Calculated properties

MnCo₂Pt₉ in P4/mmm, no. 123 was studied in HSE06, where its density of electronic states g(E) within roughly 0.4 eV on either side of the Fermi level equals 0.541 states/eV per atom, its near-E_F spin polarization equals -3.37 % and its largest on-site spin moment equals 4.340 μ_B.
BaPtZnGa₂ in I4̄m2, no. 119 was studied in r2SCAN, where its average volume per atom equals 21.9 Å3/atom.
C₇H₉NO₂S in P1, no. 1 (under an applied pressure of 3 GPa) was studied in SevenNet-0+D3(BJ) (machine-learned potential), where its average volume per atom equals 8.0 Å3/atom. When C7H9NO2S (P1) at ambient pressure is measured, the volume is 10.14 Å³/atom (295 K, diffraction).
MnAu9Co2 in P4/mmm was studied in r2SCAN (remark: doubtful: it includes the strain energy of another functional's geometry), where its enthalpy of formation equals 0.07 eV atom⁻¹.
Within MACE-MPA-0 (machine-learned potential), BaAl₂HfO₆ in I4̄2m, no. 121 (remark: without LO-TO splitting) is found to have a maximum zone-center phonon frequency (no LO-TO splitting) of 680 cm⁻¹.
Au₄CoSn₂S₇ in C2, no. 5 was studied in HSE06 (remark: not the ground state), where its enthalpy of formation equals -0.31 eV atom⁻¹.
Within PBEsol, ordered Mg₀.₂Hg₀.₈S in P3m1, no. 156 (P3m1 ordering, 20% unlike pairs) is found to have an average volume per atom of 24.9 Å3/atom.
SrAuGa₆ in P4/mmm, no. 123 was studied in MS-PBEl, where its theoretical energy gap equals 0.00 eV.
CdLi₅ in P6̄2m, no. 189 was studied in PET-MAD-S 1.6 (machine-learned potential), where its enthalpy of formation equals -0.13 eV atom⁻¹.
Within r2SCAN+D3(BJ), C₈H₉NSe in P1̄, no. 2 is found to have a length of lattice vector a of 6.127 Å, a unit-cell edge length b of 7.895 Å, a unit cell dimension c of 8.519 Å, a density of 1.683 g cm⁻³, a mean nearest-neighbour distance of 1.150 Å and a shortest center-to-vertex distance in the C coordination polyhedron of 1.083 Å.
Within TPSS, Pb3S2Te in P-3m1 (P3m1 order with 17% unlike pairs) is found to have a theoretical energy gap of 0.45 eV.
Within PBEsol+SOC, CsMnCl3 in Pm-3m (-3% biaxial strain in the (001) plane) is found to have a largest on-site spin moment of 4.268 μ_B and a magnitude of the largest atomic orbital magnetic moment of 0.005 μ_B.